Compound	Symmetry	experimental value	Functional	Electronic DOS in a window of about ±0.4 eV centered on the Fermi energy [states/eV per atom]	DOS spin polarization near E<sub>F</sub> [%]	Largest single-site spin moment (m<sub>max</sub>) [μ_B]
rhombohedral Cr<sub>2</sub>Se<sub>3</sub>	R-3	ordered moment 2.6 μB (for Cr, 6.5 K, quoted from the magnetic structure study of Adachi et al.)	r²SCAN	0.151	90.54	3.240